Crystal & Symmetry & Case & Method & Calculated E_gap [eV] & experimental value \\
\hline
Y6NiGe2 & P-62m & -2% biaxial strain in the (10-10) plane & HSE06 & 0.0 & - \\
wurtzite InAs & P63mc & - & HSE06 & 0.5 & InAs (wurtzite, P63mc): band gap = 0.48 eV (nanostructure, 10 K, polarized photocurrent spectroscopy) \\